With DFT (PBEsol), we obtain for monoclinic KEuPdO3 in C2/m a largest local magnetic moment (spin contribution) of 6.137 Bohr magnetons. With hybrid DFT (HSE06), we obtain for orthorhombic NiAuSn2(100) surface in Pmmn (3.8 Å thick) (remark: doubtful: it includes the strain energy of another functional's geometry) a surface energy of 0.76 J m-2. With DFT (r2SCAN), we obtain for rhombohedral Sn4S7O in R3 (remark: doubtful: the cell and its end members may not have kept one structure) a mixing enthalpy with respect to Pa-3 SnO2 and Pa-3 SnS2 of 96.81 meV atom⁻¹. With DFT (PBEsol), we obtain for monoclinic WNb6 in C2/m a near-Fermi-level density of states (DOS, window half-width ≈ 0.4 eV) of 1.197 states/eV per atom. With PET-MAD-S 1.6 (machine-learned potential), we obtain for half-Heusler HfRhAs a mean atomic volume of 18.5 A^3/atom. With hybrid DFT (HSE06), we obtain for monoclinic ordered Ba0.5Sr0.5RuTeO6 in C2 a largest local magnetic moment (spin contribution) of 1.323 Bohr magnetons and a mixing enthalpy with respect to P312 SrRuTeO6 and P312 BaRuTeO6 of 6.669 meV atom⁻¹. With WC, we obtain for palmierite-type Sr3V2O8 (remark: doubtful: it includes the strain energy of another functional's geometry) a ΔE_f of -2.93 eV atom⁻¹. Calculations on monoclinic FeAsO4 with DFT (r2SCAN) (remark: not the ground state) yield a unit-cell parameter a of 5.043 Å, a b of 8.142 Å, a cell length c of 7.969 Å, a mass density of 4.302 g/cm3, an average distance from each atom to its closest neighbor of 1.718 Å and a β (conventional cell) of 113.2 deg. In the lab, FeAsO4 (P21/c) shows a = 5.012 Å (neutron powder diffraction, on the paper's own axes) and a density of 4.32 g/cm³ (monoclinic, single crystal, specific gravity). With DFT (r2SCAN), we obtain for orthorhombic BaCu2Ga5(010) surface in Immm (14.2 Å thick) a near-Fermi-level density of states (DOS, window half-width ≈ 0.2 eV) of 0.286 states/eV per atom. With DFT (PBEsol), we obtain for Cd substituting for Cu in Cu2Cr3TaS8 in P2/m (1 in 4) (remark: not the ground state) a near-Fermi-level density of states (DOS, window half-width ≈ 0.4 eV) of 0.259 states/eV per atom, a DOS spin polarization near E_F of 2.91 %, a net μ_spin per cell of 16.99 Bohr magnetons and a largest local magnetic moment (spin contribution) of 2.694 Bohr magnetons. Calculations on orthorhombic FePtPd2Ni4 in Pmmm with TM yield a near-Fermi-level density of states (DOS, window half-width ≈ 0.4 eV) of 1.071 states/eV per atom, a DOS spin polarization near E_F of -49.47 % and a largest local magnetic moment (spin contribution) of 3.042 Bohr magnetons. Calculations on hexagonal K2AgAuTe2(11-20) surface in P-6m2 (9.4 Å thick) with DFT (r2SCAN) yield an average distance from each atom to its closest neighbor of 2.856 Å, a slab thickness between the outermost nuclei of 7.672 Å and a minimum interatomic distance of 2.592 Å. With DFT (PBEsol), we obtain for triclinic Cu3AgHg2Sn2S4Se4 in P1 a ΔE_f of -0.26 eV atom⁻¹. With DFT (r2SCAN), we obtain for a N-on-O substitution (NO) (site 5 of 8) in monoclinic ordered HfSn0.5Ge0.5O4 in Pm (1-in-16 replacement) a net μ_spin per cell of 1 Bohr magnetons and a largest local magnetic moment (spin contribution) of 0.699 Bohr magnetons. With PET-OMat-S (machine-learned potential), we obtain for tetragonal UFe4Sn2(100) surface in P4_2/mnm (3.5 Å thick) a surface energy of 1.10 J m-2. Calculations on a Hf-on-W substitution (HfW) in orthorhombic WO3 in Pbcn (1-in-8 replacement) with DFT (PBEsol) (remark: doubtful: the moment doesn't fit the electron count, so bands are partly filled on this k-mesh) yield a net μ_spin per cell of 1.333 Bohr magnetons and a largest local magnetic moment (spin contribution) of 0.095 Bohr magnetons. Calculations on a film with its surfaces parallel to the (101) planes of Fe2Co4CGe2 (roughly 12 Å in thickness, a {111} face of the cubic parent, outermost cobalt substituted with rhodium) with DFT (PBEsol) yield a workfunction of 4.74 eV. Calculations on a 2D sheet of trigonal Y2GeCl2 in P-3m1 (1-layer) with r2SCAN+rVV10 yield a cleaving energy of 0.21 J m-2. Calculations on a Mg-on-Bi substitution (MgBi) in a sheet of BiSb3S3Te3 (1-in-4 replacement) with DFT (r2SCAN) (remark: doubtful: this method may have relaxed the cell to another structure than the given one) yield a workfunction of 5.54 eV. Calculations on a neutral Zn-on-Te antisite (ZnTe) (site 3 of 3) in rhombohedral ordered Mg0.25Zn0.75Se0.25Te0.75 in R3m (32-atom supercell, elemental reference states) with DFT (PBEsol) yield a formation enthalpy of 3.31 eV. With hybrid DFT (HSE06), we obtain for a neutral O vacancy (VO) in rhombohedral MgSnC2O6 in R-3 (40-atom supercell, elemental reference states) a formation enthalpy of 4.61 eV. With DFT (PBEsol), we obtain for a neutral In vacancy (VIn) in hexagonal Hf6PtIn2 in P-62m (27-atom simulation cell) a near-Fermi-level density of states (DOS, window half-width ≈ 0.4 eV) of 0.974 states/eV per atom. Calculations on Mg3TiRh4 in P4/mmm with DFT (PBEsol) yield a near-Fermi-level density of states (DOS, window half-width ≈ 0.4 eV) of 0.417 states/eV per atom. Calculations on a Cd-on-In substitution (CdIn) in triclinic H2InAsO5 in P-1 (1-in-4 replacement) with DFT (r2SCAN) yield a unit-cell parameter a of 5.546 Å, a b of 5.702 Å, a cell length c of 6.826 Å, an avg. dopant–NN distance (6 neighbors) of 2.276 Å and a relative change in mean atomic volume of 1.234 %.